Crystal & Space group & System & lab value & Theory & Remark & Result \\
\hline
hexagonal ordered V$_2$In$_{0.5}$Al$_{0.5}$C & P$\bar{6}$m2, no. 187 & - & - & r2SCAN meta-GGA & - & atomic volume 12.6 Å3/atom \\
monoclinic LuGaCl$_6$ & C2, no. 5 & - & - & rev-vdW-DF2 & - & atomic volume 25.6 Å3/atom \\
MgZnGa2Al2O8 & Imm2 & -1.5% biaxial strain in the (001) plane, other dimensions held & - & evGW0@r2SCAN & - & calculated bandgap energy 6.68 eV \\
BaCuSeF & P4/nmm & - & - & DFT-LDA & - & reciprocal of the direction-averaged inverse hole effective mass 0.613 m_e \\
triclinic C$_{44}$H$_{34}$N$_2$S$_6$ & P$\bar{1}$, no. 2 & - & - & rVV10 & - & density 1.509 g/cm3; nearest-neighbor distance averaged over all atoms 1.217 Å; unit-cell edge length a 4.247 Å; unit-cell parameter b 13.50 Å; c lattice constant 16.03 Å; mean first-shell distance ⟨R⟩ for the S site 1.736 Å \\
tetragonal V$_2$PdAu & P4/mmm, no. 123 & at the lattice parameters of V$_2$PdCu & - & HSEsol & - & K$_0$ 356 GPa \\
HfO2 & Pbcn & -0.75% uniaxial strain along [001] & unstrained HfO2 (monoclinic, P21/c): smallest direct gap 5.61 eV (powder, 300 K, diffuse reflectance) & evGW@r2SCAN & - & calculated lowest direct band-gap energy E$_{dir}$ 7.385 eV \\
LuPt2Al2 & P4/nmm & - & - & DFT (PBEsol) & - & atomic volume 17.6 Å3/atom \\
tetragonal LiAgIn$_2$Se$_4$ & I$\bar{4}$, no. 82 & biaxial ε$_∥$ = +1%, (100) plane & - & AM05 & - & electron band mass 0.13 m_e \\
tetragonal ordered Sn$_{0.5}$Ge$_{0.5}$AuP$_2$ & I$\bar{4}$2m, no. 121 & - & - & LAK & - & calculated bandgap energy 0.00 eV \\
tetragonal Au$_4$Zn$_2$Al & I4/mmm, no. 139 & (001) in-plane biaxial strain of +2.4%, no out-of-plane cell relaxation & - & r2SCAN meta-GGA & - & nearest-neighbor distance averaged over all atoms 2.733 Å; shortest bond length from Zn to its first coordination sphere 2.733 Å; longest Zn–X distance (X = first-shell neighbor) 2.733 Å \\
tetragonal UNiSn$_2$ & P4/nmm, no. 129 & - & - & PET-OMat-S (machine-learned potential) & not the ground state & lowest zone-centre optic mode frequency (negative when imaginary) 44.48 cm-1 \\
In3GaN3Sb & P3m1 & +0.5% uniaxial strain along [0001] & - & r2SCAN+rVV10 & - & atomic volume 18.5 Å3/atom \\
tetragonal Hf$_8$NiGe$_3$ & P422, no. 89 & +3% [100]/[001] shear strain & - & MACE-MPA-0 (machine-learned potential) & - & E$_{strain}$ 4.189 meV atom⁻¹; τ$_{shear}$ 2.335 GPa \\
monoclinic LuScTl$_2$Se$_4$ & P2/m, no. 10 & - & - & r2SCAN meta-GGA & - & mean distance between the lutetium site and the 6 closest atoms 2.809 Å \\
Cr2SnC & R3m & - & - & DFT-LDA & - & DOS within ~0.2 eV of E$_F$ 1.196 states/eV per atom; Fermi-surface average of v$_F$ 1.843 10⁵ m/s; spin polarisation in the vicinity of the Fermi level 13.93 %; highest spin magnetic moment among all atomic sites 1.085 Bohr magnetons \\
monoclinic Ce$_2$CuAgO$_2$S$_2$ & P2$_1$/m, no. 11 & - & - & DFT (PBEsol) & - & net magnetic moment μ 0.19 μ_B/atom \\
rhombohedral MoSe$_2$ (molybdenum(IV) selenide) & R$\bar{3}$m, no. 166 & at the lattice parameters of SnSe$_2$ & - & rev-vdW-DF2 & - & net magnetic moment μ 0.11 μ_B/atom \\
cubic MgCoIrSn & F$\bar{4}$3m, no. 216 & biaxial ε$_∥$ = +1.5%, (110) plane & - & PBEsol+DMFT & - & max. long-lived d moment (PM state) 0.488 Bohr magnetons; largest instantaneous d-shell moment m$_{inst}$ 1.419 Bohr magnetons; quasiparticle mass enhancement 1/Z 1.886 \\
monoclinic C$_6$H$_{10}$S$_6$ & C2, no. 5 & external pressure of 6 GPa & - & HSE06+D3(BJ) & - & calculated bandgap energy 2.28 eV \\
monoclinic Ca$_2$Y$_3$LuO$_8$ & Cm, no. 8 & - & - & DFT (PBEsol) & - & atomic volume 13.7 Å3/atom \\
cubic TaPt & Pm$\bar{3}$m, no. 221 & - & - & RPA@PBEsol & doubtful: it includes the strain energy of another functional's geometry & E$_f$ -0.32 eV per atom \\
orthorhombic Ti$_2$Ni$_7$ & Fmmm, no. 69 & - & - & HSE06 hybrid DFT & - & calculated bandgap energy 0.00 eV \\
B2 TiPt & Pm-3m & - & - & HSE12 & - & DOS within ~0.2 eV of E$_F$ 0.750 states/eV per atom; Fermi-surface average of v$_F$ 6.207 10⁵ m/s \\
cubic MnCr$_3$Pt$_{12}$ & Im$\bar{3}$m, no. 229 & - & - & MACE-MPA-0 (machine-learned potential) & - & K$_0$ 246 GPa \\
tetragonal La$_2$Ni$_4$Al$_3$Si & P$\bar{4}$m2, no. 115 & - & - & DFT (PBEsol) & - & atomic volume 16.8 Å3/atom \\
tetragonal HfFe$_2$In & P4/mmm, no. 123 & at the lattice parameters of TiFe$_2$In & - & r2SCAN+SOC & - & net magnetic moment μ 0.34 μ_B/atom \\
monoclinic HfMnSe$_4$ & C2/m, no. 12 & - & - & DFT (PBEsol) & - & DOS within ~0.2 eV of E$_F$ 0.251 states/eV per atom; spin polarisation in the vicinity of the Fermi level 56.43 %; highest spin magnetic moment among all atomic sites 3.406 Bohr magnetons \\
orthorhombic NaLi$_2$Ba$_3$SbBi$_2$ & Imm2, no. 44 & - & - & HSE06 hybrid DFT & - & calculated bandgap energy 1.16 eV \\
orthorhombic Zr$_3$Fe$_2$Cu & Cmmm, no. 65 & biaxial ε$_∥$ = -1%, (001) plane & - & EAM (force field) & - & E$_{strain}$ 1.141 meV atom⁻¹; average in-plane stress (σ$_{xx}$ + σ$_{yy}$)/2 (tensile > 0) -1.045 GPa \\
WFeRu6 & P4/mmm & - & - & HSE06 hybrid DFT & not the ground state; doubtful & atomic volume 13.8 Å3/atom \\
fcc Ar & Fm-3m & - & electron mass 0.5 m_e (solid, from Wannier series of Xe impurity, impurity exciton spectra) & MN15-L & - & electron band mass 0.75 m_e \\